Calculated properties

When 1T-platinum(IV) selenide is calculated with r²SCAN+rVV10, the energy of formation is -0.4 eV per atom.
As measured, C7H5F2NO (P21) at ambient pressure has a volume of 10.34 Å³/atom (123 K, diffraction). When monoclinic C7H5F2NO (P21) (at 4 GPa) is calculated with r²SCAN+D3(BJ), the volume is 8 Å³ per atom.
We ran DFT-HSE06 on KHf3O2 (Immm) and found that its energy of formation is -1.1 eV per atom.
When Ag7Al (I4/mmm) is calculated with GFN1-xTB (tight binding), the elastic constant C44 is 33.97 GPa, the Poisson's ratio (Hill average) is 0.394, the longitudinal speed of sound in a polycrystal is 3.846 km/s, the transverse speed of sound in a polycrystal is 1.608 km/s and the elastic Debye temperature is 204.6 K.
We ran MACE-MPA-0 (machine-learned potential) on hexagonal Al3 Ir1 Ta2 (P63/mmc) and found that its energy of formation is -0.6 eV per atom.
When triclinic CH8N4O4Te (P-1) is calculated with rVV10, the hole mass (harmonic mean over directions) is 2.771 m_e, the shear modulus (Hill average) is 7.64 GPa, the Young's modulus (Hill average) is 20.12 GPa and the Poisson's ratio (Hill average) is 0.316.
When unstrained NaZnSb (P4/nmm) is measured, the volume is 24.61 Å³/atom (diffraction). We ran DFT-PBEsol on NaZnSb (P4/nmm) (-1.5% biaxial strain in the (001) plane) and found that its volume is 23 Å³ per atom.
We ran MACE-MPA-0 (machine-learned potential) on tetragonal Ba2 O6 Ru1 Ti1 (P4/mmm) (remark: without LO-TO splitting) and found that its top optical phonon is 561 cm⁻¹.